* BaPtAs (P-6m2): r2SCAN-L near-Fermi-level density of states (DOS, window half-width ≈ 0.2 eV) 0.721 states/eV per atom, average Fermi velocity 4.006 10⁵ m/s
* IrGa₂ (#225): optB88-vdW frequency of the lowest Γ-point optical mode (negative values denote imaginary frequencies) 129.3 cm^-1
* nickel carbide (#167), -1.2% equibiaxial strain in (0001): DFT-PBEsol (remark: without LO-TO splitting) ω_max(Γ) 716 cm^-1
* Sc₄Co (#87): MACE-MPA-0 (machine-learned potential) (remark: without LO-TO splitting) ω_max(Γ) 203 cm^-1
* Sr4HfGe3O12 (P-1): HLE17 theoretical minimum vertical band gap 2.427 eV
* gallium(II) sulfide (#166): HSE06+D3 volumetric mass density 3.827 g/cm^3, mean nearest-neighbour distance 2.330 angstrom, a-axis lattice constant 3.592 angstrom, unit-cell edge length c 23.72 angstrom, mean S-site bond distance (CN = 3) 2.330 angstrom; vs measured: a = 3.605, c = 23.45 Å (3-layer polytype, powder X-ray diffraction); GaS (hexagonal (lamellar), P63/mmc): density 3.86 g/cm³
* Ca₃MgC₄N₈ (#166): DFT-PBEsol volume 13.4 Å3/atom
* CsCl-type iron monosilicide, (111) biaxial strain, ε∥ = +2%, ε⊥ = 0: PET-MAD-S 1.6 (machine-learned potential) frequency of the lowest Γ-point optical mode (negative values denote imaginary frequencies) 299.8 cm^-1
* Bi₂STeCl₂ (#156): PET-MAD-S 1.6+D3(BJ) (machine-learned potential) bulk modulus K 24 GPa
* TaPtSe₃Te (#8), (100) biaxial strain, ε∥ = -3.6%, ε⊥ = 0: DFT (LDA) (remark: doubtful: the average over energy may be far from the value at the Fermi level itself, and can even change the other way) near-Fermi-level density of states (DOS, window half-width ≈ 0.2 eV) 0.556 states/eV per atom
* B2 CoGa (#221), +2% equibiaxial strain in (111): DFT (r2SCAN) frequency of the lowest Γ-point optical mode (negative values denote imaginary frequencies) 216.5 cm^-1
* GaAl3AsSb3 (Amm2), at 1 GPa: hybrid DFT (HSE06) longest Sb bond length in the first coordination shell 2.660 angstrom, volume change -1.633 %
* HgAs₄Sb₄S (#160): DFT-PBEsol near-Fermi-level density of states (DOS, window half-width ≈ 0.2 eV) 0.237 states/eV per atom
* L12 TaCo₃ (#221), +2.4% equibiaxial strain in (111): HISS+SOC near-Fermi-level density of states (DOS, window half-width ≈ 0.2 eV) 0.316 states/eV per atom, average Fermi velocity 4.360 10⁵ m/s, strain energy 24.26 meV/atom, average in-plane stress (tensile positive) 13.36 GPa
* Pb₂AlTaO₆ (#225): hybrid DFT (HSE06) theoretical energy gap 3.78 eV
* Ta₂AuAl (#35): HSEsol+SOC theoretical energy gap 0.00 eV
* WInO4 (Cmmm), +3% biaxial strain in the (001) plane: DFT-PBEsol near-Fermi-level density of states (DOS, window half-width ≈ 0.2 eV) 0.218 states/eV per atom, strain energy 19.95 meV/atom, average in-plane stress (tensile positive) 8.703 GPa
* Y3ZnGa3Ge2 (P-62m): AM05 near-Fermi-level density of states (DOS, window half-width ≈ 0.2 eV) 0.348 states/eV per atom
* CsAlSeS (Ama2), +1% uniaxial strain along [001]: DFT (r2SCAN) a-axis lattice constant 5.944 angstrom, lattice constant b 12.74 angstrom, unit-cell edge length c 7.750 angstrom, volumetric mass density 3.065 g/cm^3, mean nearest-neighbour distance 2.632 angstrom, minimum first-shell coordination distance d_min of Cs 3.623 angstrom
* ordered Mg₀.₅Zn₀.₅S₀.₇₅Te₀.₂₅ (#38), uniaxial strain ε = -3.6% along [010]: DFT-PBEsol volume 22.7 Å3/atom
* ZrTaNb (I4mm), on the lattice of TiTaNb: hybrid DFT (HSE06) near-Fermi-level density of states (DOS, window half-width ≈ 0.2 eV) 1.097 states/eV per atom, average Fermi velocity 4.116 10⁵ m/s
* ZrV₂Ga₄ (#139): SevenNet-l3i5 (machine-learned potential) ΔEf -0.39 eV atom⁻¹
* CsRbCaCl₄ (#107): DFT (r2SCAN) (remark: without LO-TO splitting) ω_max(Γ) 292 cm^-1
* Ti₃Ir₂NiAl₃ (#189), +4.5% equibiaxial strain in (0001): hybrid DFT (HSE06) volume 15.5 Å3/atom